When Ge₄SnSiN₈ [#6] is calculated with HSE06@PBE, the theoretical band gap is 3.33 eV. When tetragonal γ-LiAlO₂ is calculated with rev-vdW-DF2, the theoretical widest gap near the Fermi level is 4.743 eV and the theoretical gap between filled and empty levels is 4.743 eV. We ran r²SCAN on an aluminum dopant on a platinum site in FePtPd₂Ni₄ [#99] (1/4 substitution) and found that its density of states within about 0.4 eV of the Fermi level is 0.843 states/eV per atom, its spin polarisation near the Fermi level is -58.48 %, its net spin moment of the cell is 26.99 μB and its largest spin moment on one atom is 3.280 μB. We ran WC on a silicon dopant on a gallium site (next to 4 As) in Ga₅PAs₄ [#82] (1/15 substitution) and found that its theoretical widest gap near the Fermi level is 0.913 eV and its theoretical gap between filled and empty levels is 0.000 eV. As measured, undoped Ga5PAs4 (alloy, F-43m) has a band gap of 1.62 eV (300 K). When the (11-20) surface of rhombohedral LaAlO3 [R-3c] (10.7 Å film) is calculated with PBE0@PBE, the ionization potential is 7.83 eV. We ran GGA-PBE on the TiNb₂CN₂(010) surface [#44] (4.3 Å slab) (remark: doubtful: it includes the strain energy of another functional's geometry) and found that its surface energy is 1.36 J/m². When B3N2P [P3m1] is calculated with r²SCAN, the lattice constant a is 2.786 Å and the lattice constant c is 6.912 Å. We ran HSE06@PBE on the Ge₂Si(001) surface [#15] (16.2 Å layer with hydrogen surface passivation) and found that its ionization potential is 4.75 eV. When a sheet of LuTe₃ is calculated with RPBE (remark: doubtful), the density of states within about 0.4 eV of the Fermi level is 0.261 states/eV per atom. We ran PBE+D3(BJ) on the AlN(101̄0) surface (10.7 Å slab) and found that its electron affinity is 2.87 eV. When AlN (P63mc) is measured, the electron affinity is 1.9 eV. We ran LDA on a neutral arsenic-site vacancy (next to 6 Ag and 3 Na) in Na₃Sc₃Ag₆As₄P₂ [#150] (36-atom host supercell, chemical potentials taken from the elemental phases) (remark: doubtful: it includes the strain energy of another functional's geometry) and found that its defect formation energy is 1.63 eV. We ran r2SCAN+rVV10 on a phosphorus dopant on a tellurium site in Ti₃Se₄Te₂ [#164] (1/8 substitution) and found that its density of states within about 0.4 eV of the Fermi level is 0.337 states/eV per atom. We ran AM05 on a zinc dopant on a gallium site in Fe₆Ga₂C [#123] (25% Zn doping) and found that its density of states within about 0.4 eV of the Fermi level is 0.853 states/eV per atom, its spin polarisation near the Fermi level is -44.60 %, its net spin moment of the cell is 21 μB and its largest spin moment on one atom is 1.984 μB. When a sheet of V2Cl2FBr3 is calculated with r²SCAN (remark: doubtful), the electron affinity is 5.85 eV. When the anticotunnite Na₂S(001) surface (16.6 Å slab) is calculated with GGA-PBE (remark: doubtful: it includes the strain energy of another functional's geometry), the surface energy is 0.39 J/m². When TaVW₂O₁₁ [#160] is calculated with LDA, the mean electron mass is 0.72 electron masses. When HfZrCl₆ [#162] is calculated with PBE+D3(BJ), the lattice constant a is 6.328 Å, the lattice constant c is 5.981 Å, the density is 3.863 g/cm³, the mean distance to the nearest neighbour is 2.515 Å and the mean distance from Zr to its 6 nearest neighbours is 2.552 Å. We ran LDA on the (110) surface of FePtGa2 [P4/mmm] (10.5 Å film) (remark: doubtful: it includes the strain energy of another functional's geometry) and found that its surface energy is 1.56 J/m². We ran LDA on YCuAsP [#129] and found that its density of states within about 0.4 eV of the Fermi level is 0.197 states/eV per atom. We ran r²SCAN on the (001) face of wulfenite (PbMoO₄) (9.0 Å slab) and found that its theoretical smallest direct gap is 2.997 eV. When GaAl4P5 [Imm2] is calculated with LDA (remark: doubtful), the mean electron mass is 0.32 electron masses. When a cadmium dopant on an aluminum site (site 2 of 3) in GaAlN₂ [#8] (1/9 substitution) is calculated with GGA-PBE (remark: doubtful: it includes the strain energy of another functional's geometry), the substitution energy is 5.78 eV. When the MgZnO₂(112̄0) surface [#156] (9.9 Å slab) is calculated with PBEsol+D3 (remark: doubtful: it includes the strain energy of another functional's geometry), the surface energy is 1.62 J/m². When the (100) surface of Ga4AlPAs4 [Imm2] (6.0 Å film) is calculated with r²SCAN, the mean distance to the nearest neighbour is 2.402 Å, the distance between the film's outermost nuclei is 4.500 Å and the shortest distance between two atoms is 2.323 Å. We ran GGA-PBE on the PdZnAl(110) surface [#216] (8.3 Å slab) and found that its theoretical band gap is 0.00 eV. When a (010) film of HfZrO₄ (~7 Å thick ({100} of the parent tetragonal lattice), outermost O replaced by Se) is calculated with HSE06 (remark: doubtful: the step to a band edge, which was taken from another method's bands, may not hold here), the ionization potential is 4.62 eV. When the GeSiO₄(100) surface [#31] (5.6 Å slab) is calculated with HSE06@PBE, the ionization potential is 9.40 eV. We ran MACE-MPA-0 (machine-learned potential) on a neutral nitrogen-site vacancy in Ge₂N₂O [#8] (30-atom host supercell, chemical potentials taken from the elemental phases) and found that its defect formation energy is 1.80 eV. When the CoPtGeSi(010) surface [#26] (12.1 Å slab) is calculated with GGA-PBE, the density of states within about 0.2 eV of the Fermi level is 0.355 states/eV per atom. When RbBa₃ [#194] is calculated with GGA-PBEsol, the volume is 64.2 Å³ per atom. We ran GGA-PBE on a neutral nitrogen-site vacancy (next to 4 In and 2 Sc) in Sc₃In₂N₅ [#12] (30-atom simulation cell) and found that its mean outward shift of the defect site's first shell of neighbours is 0.019 Å and its largest shift of a host atom is 0.119 Å. We ran GGA-PBE on a (0001) film of Mn3Sn (about 8 Å thick, with Ti for the outermost Mn) and found that its net moment is 0.45 μB per atom.